TaCu5Al4 in P4/mmm, with the lattice vectors of TaCo5Al4; DFT-LDA; density of electronic states g(E) within roughly 0.2 eV on either side of the Fermi level: 0.260 states/eV per atom
Cs2CeI6 in P-3m1; SG4; harmonic average of the effective mass of holes over crystal directions: 0.958 mₑ; G_VRH: 3.12 GPa; Young's modulus (Voigt–Reuss–Hill average): 8.19 GPa; C11: 17.19 GPa; C12: 5.67 GPa
L10 FeNi in P4/mmm; DFT (PBEsol); unit cell dimension a: 2.472 Å; cell parameter along the c axis: 3.524 Å; crystallographic density Dx: 8.831 g/cc; average nearest-neighbor distance: 2.472 Å; shortest Ni–X distance (X in the first shell): 2.472 Å; longest Ni–X distance (X = first-shell neighbor): 2.482 Å; vs expt.: a = 2.533, c = 3.582 Å (diffraction); FeNi (tetrataenite, P4/mmm): density 8.28 g/cm³
Mg2Hg5Se2Te5 in R3m; r2SCAN meta-GGA; cell volume per atom: 33.0 Å³/atom
HfV2WO10 in P4, pressure: 10 GPa; r2SCAN meta-GGA; median optical transition energy: 5.870 eV
Mg2Sc2Pt3 in R-3m, +3% biaxial strain in the (0001) plane, other dimensions held; r2SCAN meta-GGA; average nearest-neighbor distance: 2.720 Å; shortest Pt–X distance (X in the first shell): 2.707 Å; longest Pt–X distance (X = first-shell neighbor): 3.195 Å
SrLaRu2Ge2 in P4mm, sheared by +2.25% between the [100] and [001] axes; MACE-MPA-0 (machine-learned potential); E_strain: 0.962 meV per atom; σ_shear: 0.596 GPa
Ta4Nb5 in P-3m1; DFT (PBEsol); cell volume per atom: 17.6 Å³/atom
TaZnAl2 in I4/mmm; SevenNet-l3i5 (machine-learned potential); compression modulus: 133 GPa
Pb2SnHg2Se5 in I4mm; TPSS (remark: doubtful: it includes the strain energy of another functional's geometry); E_form: -0.35 eV per atom
CO2-III in Cmce, +2.25% biaxial strain in the (010) plane, other dimensions held; PET-MAD-S 1.6+D3(BJ) (machine-learned potential) (remark: without LO-TO splitting); highest Γ-point phonon frequency: 2301 cm-1; vs expt.: CO2 (alpha-CO2 (cubic), Pa-3): highest zone-centre phonon 2344 cm⁻¹ (film, 65 K, infrared transmission spectroscopy)
Sn2GeSe6 in P-3m1; HSE06 hybrid DFT; calculated band-gap energy: 0.73 eV
Ge6SSe3Te2 in P3m1; r2SCAN meta-GGA; E_form: -0.11 eV per atom
FrRb2TaTe4 in P-42c, P222 chemical order, 33% hetero-pairs; sX-LDA (remark: doubtful: it includes the strain energy of another functional's geometry); energy relative to the I-42m ordering: 6.237 meV per atom
MoMnAs in P42/mmc; PBEsol+DMFT; long-time d-shell moment in the paramagnet (maximum over sites): 0.143 μ_B; largest equal-time local magnetic moment of any d shell: 1.889 μ_B; ratio of the quasiparticle effective mass to the band mass: 1.191
RuNi4Al5 in P3m1, at 2 GPa; HSE06 hybrid DFT; calculated band-gap energy: 0.00 eV
Mg3AsCl3 in Pm; HSE06 hybrid DFT; E_form: -1.44 eV per atom
Y4Pt3Ga in Pmm2; r2SCAN meta-GGA; unit cell dimension a: 3.817 Å; b-axis length: 4.413 Å; cell parameter along the c axis: 10.68 Å; crystallographic density Dx: 9.326 g/cc; average nearest-neighbor distance: 2.868 Å; shortest Ga–X distance (X in the first shell): 2.755 Å
SrRu2Ga5 in Immm; DFT (PBEsol); cell volume per atom: 18.2 Å³/atom
BaScGeF in P4/nmm, with the lattice vectors of BaScSiF; SevenNet-0 (machine-learned potential); C44: 29.66 GPa; Poisson's ratio νH in the Hill approximation: 0.345; polycrystalline longitudinal sound velocity: 4.314 km/s; speed of sound (shear waves, polycrystal): 2.098 km/s; Debye temperature from elastic constants: 241.1 K
Pb2SnZnSe4 in Pm; r2SCAN meta-GGA; cell volume per atom: 31.4 Å³/atom
BaIn6Si2 in P4/mmm; DFT (PBEsol); lowest optical phonon frequency at Γ (imaginary shown as negative): 29.19 cm-1
TiZrO4 in C2/m; rigid-ion Morse (force field); cell volume per atom: 13.5 Å³/atom
palladium diselenide (PdSe2) in P63/mmc; r2SCAN+D3(BJ); crystallographic density Dx: 7.026 g/cc; average nearest-neighbor distance: 2.542 Å; unit cell dimension a: 3.637 Å; cell parameter along the c axis: 10.91 Å; smallest separation between any palladium atom and another atom: 2.542 Å; vs expt.: PdSe2 (distorted pyrite-type orthorhombic, Pbca): density 6.77 g/cm³